Simulation summary

Compound	Space group	System	Theory	Remark	Result	measured
C9H6CrO3	P21/m	at 1 GPa	HSE06+D3	-	theoretical lowest direct band-gap energy E$_{dir}$ 4.339 eV	-
Zr$_{2}$NbCo$_{2}$	Immm, no. 71	-	HSE06	-	enthalpy of formation 0.02 eV per atom	-
SrTiV$_{2}$O$_{8}$	P$\bar{3}$m1, no. 164	(11$\bar{2}$0) biaxial strain, ε = +3.6%	r2SCAN	-	average volume per atom 15.3 Å^3/atom	-
Hf$_{3}$Te$_{2}$Se	R32, no. 155	-	r2SCAN	-	lowest optical-branch frequency at the BZ center (negative for an imaginary mode) 93.30 cm^-1	-
MnFeCo$_{2}$Pb$_{2}$	Pmc2$_{1}$, no. 26	-	MGGAC	-	N(E) within ~0.4 eV of E$_{F}$ 0.536 states/eV per atom; spin polarization near the Fermi level -37.07 %; maximum local spin moment 3.741 μ_B	-
BaCa$_{2}$ScO$_{4}$F	I4/mcm, no. 140	-	HSE06	-	enthalpy of formation -3.26 eV per atom	-
Ba$_{2}$InBiO$_{6}$	P4/mmm, no. 123	P4/mmm ordered phase, 67% dissimilar pairs	PBEsol	-	energy relative to the Fm$\bar{3}$m ordering 14.28 meV per atom	-
In$_{6}$N$_{3}$PAs$_{2}$	P3m1, no. 156	-	PET-OMAD-S (machine-learned potential)	-	average volume per atom 20.9 Å^3/atom	-
Ir$_{7}$Fe$_{2}$	P$\bar{3}$1m, no. 162	-	r2SCAN	not the ground state	N(E) within ~0.2 eV of E$_{F}$ 1.001 states/eV per atom; spin polarization near the Fermi level 6.59 %; maximum local spin moment 3.052 μ_B	-
TiTaIrRu$_{5}$	Pmm2, no. 25	in the TiTaIrCo$_{5}$ lattice	PET-OMat-S (machine-learned potential)	-	G$_{VRH}$ 203.2 GPa; aggregate Young's modulus Y (VRH) 543.4 GPa; polycrystalline Poisson's ratio ν (Hill average) 0.337; polycrystalline P-wave velocity 7.265 km s⁻¹; polycrystalline shear wave velocity 3.604 km s⁻¹; elastic-constant Debye temperature T$_{D}$ 521.9 K	-
C54 TiSi2	Fddd	-	MS-B86bl	-	theoretical electronic band gap 0.00 eV	band gap 0 eV (a metal, no gap)
HfCoSi	Pnma, no. 62	+2% equibiaxial strain in (010), other strain components zero	MACE-MPA-0 (machine-learned potential)	-	energy difference ΔE with respect to the unstrained lattice 13.32 meV per atom; half-trace of the in-plane stress tensor (compression negative) 7.013 GPa	-
MoCo$_{5}$	Cmmm, no. 65	(100) biaxial strain, ε = +3%	PBEsol+DMFT	-	maximum long-time d-shell magnetic moment in the paramagnetic phase 0.665 μ_B; max. instantaneous d moment 1.784 μ_B; quasiparticle mass enhancement 2.006	-
Ga$_{2}$B$_{4}$AsSb$_{5}$	Pmm2, no. 25	-	PBEsol	-	average volume per atom 20.2 Å^3/atom	-
Mg$_{4}$RuCu$_{3}$	P4/mmm, no. 123	-	SevenNet-0 (machine-learned potential)	-	average volume per atom 15.4 Å^3/atom	-
CdIn2SnAs3P	Cm	Cm order with 67% unlike pairs	r2SCAN	-	theoretical electronic band gap 0.21 eV	-
RePd$_{5}$Si	P4/mmm, no. 123	-	r2SCAN	-	average volume per atom 15.1 Å^3/atom	-
SnZnSe2	-	sheet, +3.6% biaxial strain in its plane	r2SCAN	-	avg. NN distance r$_{NN}$ 2.598 angstrom; thickness between the outermost atoms 4.696 angstrom; shortest Se–neighbor distance in the first coordination shell 2.429 angstrom; d$_{max}$ from Se to its first coordination shell 2.768 angstrom	-
CdSnZnSe$_{3}$	P3m1, no. 156	-	PET-OMat-S (machine-learned potential)	-	average volume per atom 23.6 Å^3/atom	-
TiNi5	Cmmm	+1.5% biaxial strain in the (001) plane	MEAM (force field)	-	average volume per atom 11.8 Å^3/atom	-
Hg$_{2}$Zn$_{3}$Se$_{4}$Te	R3m, no. 160	pressurized to 2 GPa	SOGGA	-	average volume per atom 24.9 Å^3/atom	-
MgCu$_{2}$SiS$_{4}$	Pmn2$_{1}$, no. 31	-	HSE06	-	theoretical lowest direct band-gap energy E$_{dir}$ 3.101 eV	optical gap 3.2 eV (at an unstated temperature, by diffuse reflectance)
cubic double perovskite Sr$_{2}$AlTaO$_{6}$	-	(110) biaxial strain, ε = +0.5%	r2SCAN0	-	theoretical electronic band gap 6.19 eV	-
Fe$_{5}$MnSi$_{2}$	P$\bar{4}$m2, no. 115	-	SevenNet-l3i5 (machine-learned potential)	-	lowest optical-branch frequency at the BZ center (negative for an imaginary mode) 115.8 cm^-1	-
MnTe5	Cmmm	-	PBEsol	not the ground state; doubtful	MCA energy (positive for easy-axis anisotropy) 0.069 meV per atom	-
Sc$_{2}$WMo	P4mm, no. 99	-	PBEsol	-	theoretical electronic band gap 0.00 eV	-
Li$_{3}$NpS$_{4}$	C2/c, no. 15	-	HISS	-	net magnetization 0.25 μB per atom	-
ZnGeS3	R-3, no. 148	-	evGW0@r2SCAN	-	theoretical lowest direct band-gap energy E$_{dir}$ 2.432 eV	-
SbAlO$_{3}$	R3m, no. 160	-	PBEsol	-	theoretical electronic band gap 2.90 eV	-
MoFe2AuN	P4/mmm	-	mBEEF	-	enthalpy of formation -0.09 eV per atom	-
TaTiNi$_{2}$	P4/mmm, no. 123	-	PBEsol	-	N(E) within ~0.2 eV of E$_{F}$ 1.350 states/eV per atom; mean Fermi velocity ⟨v$_{F}$⟩ 3.014 10⁵ m/s	-
Cd$_{2}$SnGeP$_{4}$	Aem2, no. 39	-	HSE06	doubtful: it includes the strain energy of another functional's geometry	energy relative to the I$\bar{4}$ ordering 32.22 meV per atom	-